Q: What does r²SCAN+DMFT at 600 K with a fixed double counting, paramagnetic give for ThCr2Si2-type BaCo2As2 in I4/mmm (double counting: fixed, kelvin: 600)?
A: The band gap of the paramagnetic state from DMFT is 0.0 eV and the m*/m_band (DMFT) is 1.47.
When BaCo2As2 (I4/mmm) is measured, the band gap is 0 eV (metallic, no gap).

Task: estimate the r²SCAN+DMFT at 600 K with a fixed double counting, paramagnetic result for intermetallic V₅Mn₆Ga in Immm (double counting: fixed, kelvin: 600).
Answer: band gap of the paramagnetic state from DMFT 0.0 eV, largest long-lived local moment along one axis in paramagnetic DMFT 0.49 Bohr magnetons and maximum instantaneous local moment along a single axis (DMFT) 1.99 Bohr magnetons

Q: What does r²SCAN+DMFT at 600 K with J = 1.1 eV and a fixed double counting, paramagnetic give for intermetallic Co₈Ga in I4/mmm (j: 1.1, double counting: fixed, kelvin: 600)?
A: The band gap of the paramagnetic state from DMFT is 0.0 eV.

Q: What does r²SCAN+DMFT at 600 K with a fixed double counting, paramagnetic give for intermetallic Ni₅Pt₇ in C2/m (double counting: fixed, kelvin: 600)?
A: The band gap of the paramagnetic state from DMFT is 0.0 eV, the largest long-lived local moment along one axis in paramagnetic DMFT is 0.37 Bohr magnetons and the maximum instantaneous local moment along a single axis (DMFT) is 1.04 Bohr magnetons.

Task: estimate the r²SCAN+DMFT at 1000 K with a fixed double counting, paramagnetic result for intermetallic TiMn₂Al₅ in I4/mmm (double counting: fixed, kelvin: 1000).
Answer: band gap of the paramagnetic state from DMFT 0.0 eV and maximum instantaneous local moment along a single axis (DMFT) 2.75 Bohr magnetons

Task: estimate the r²SCAN+DMFT at 600 K with a fixed double counting, paramagnetic result for Mn₃FeSi₄ (manganese iron silicide) in R3 (double counting: fixed, kelvin: 600).
Answer: band gap of the paramagnetic state from DMFT 0.0 eV

Q: What does r²SCAN+DMFT at 600 K, paramagnetic give for Y2Ru2O7 in Fd-3m (double counting: following, kelvin: 600)?
A: The band gap of the paramagnetic state from DMFT is 0.0 eV, the largest long-lived local moment along one axis in paramagnetic DMFT is 1.62 Bohr magnetons and the maximum instantaneous local moment along a single axis (DMFT) is 2.03 Bohr magnetons.

Task: estimate the r²SCAN+DMFT at 600 K with a fixed double counting, paramagnetic result for Ni7Pt3 in Pmm2 (double counting: fixed, kelvin: 600).
Answer: band gap of the paramagnetic state from DMFT 0.0 eV and largest long-lived local moment along one axis in paramagnetic DMFT 0.31 Bohr magnetons

Q: What does r²SCAN+DMFT at 600 K with a fixed double counting, paramagnetic give for Mn₂Nb Laves phase (double counting: fixed, kelvin: 600)?
A: The band gap of the paramagnetic state from DMFT is 0.0 eV.

Q: What does r²SCAN+DMFT at 600 K with a fixed double counting, paramagnetic give for intermetallic LaMg₂Ni₉ in R3̄m (double counting: fixed, kelvin: 600)?
A: The band gap of the paramagnetic state from DMFT is 0.0 eV.

Q: What does r²SCAN+DMFT at 600 K with a fixed double counting, paramagnetic give for intermetallic FeCo₆ in C2/m (double counting: fixed, kelvin: 600)?
A: The band gap of the paramagnetic state from DMFT is 0.0 eV, the largest long-lived local moment along one axis in paramagnetic DMFT is 2.23 Bohr magnetons and the maximum instantaneous local moment along a single axis (DMFT) is 2.58 Bohr magnetons.

Task: estimate the r²SCAN+DMFT at 600 K with a fixed double counting, paramagnetic result for intermetallic Ni₁₃Pd₂ in P1̄ (double counting: fixed, kelvin: 600).
Answer: band gap of the paramagnetic state from DMFT 0.0 eV, largest long-lived local moment along one axis in paramagnetic DMFT 0.34 Bohr magnetons and maximum instantaneous local moment along a single axis (DMFT) 1.03 Bohr magnetons